Calculated properties

1. BiSbSe2I2 (P21/m): HSE06 calculated smallest direct gap 1.996 eV
2. trigonal Al₂ScN₃ (P3m1, No. 156): HSE03 calculated band gap 4.04 eV
3. hcp Au (P6₃/mmc, No. 194): PBEsol (remark: doubtful) mean distance to the nearest neighbour 2.877 Å, mean distance from the Au site to its 12 nearest neighbours 2.904 Å
4. L21 MnCo₂Si: PBE volume 11.1 Å³/atom [measured: volume 11.09 Å³/atom (diffraction)]
5. tetragonal Mg₂SO (P4/mmm, No. 123), ε_biax = -1% in the (001) plane: PBEsol energy relative to the unstrained cell 2.062 meV/atom, mean in-plane stress, positive in tension -2.324 GPa
6. tetragonal Mg₆ZnSn (P4/mmm, No. 123): LDA formation energy -0.04 eV/atom
7. MnS2 (Pnma): PET-OMat-S (machine-learned potential) (remark: doubtful: it relaxed to a cell whose proportions differ from the given one's by over 8%; without LO-TO splitting) highest zone-center phonon 355 cm-1 [measured: MnS2 (pyrite, Pa-3): highest zone-centre phonon 480 cm⁻¹ (powder, Raman scattering in diamond anvil cell)]
8. monoclinic Zr₃TiO₆Te₂ (Pm, No. 6), ε_biax = -0.8% in the (010) plane: PET-OMat-S (machine-learned potential) volume 17.0 Å³/atom
9. Sn2CSe6 (C222): r2SCAN formation energy 0.26 eV/atom
10. ferroelectric LiTaO3 (R3c): HSE06 calculated smallest direct gap 5.278 eV [measured: smallest direct gap 4.9 eV (298 K)]
11. Ti₂SSe₃, 2D sheet: LDA work function 5.60 eV
12. Hf₃VSe₈, 2D sheet, both in-plane lattice constants changed by +1.6%: PBEsol (remark: doubtful) energy relative to the unstrained cell 4.637 meV/atom, mean in-plane stress, positive in tension 1.179 N/m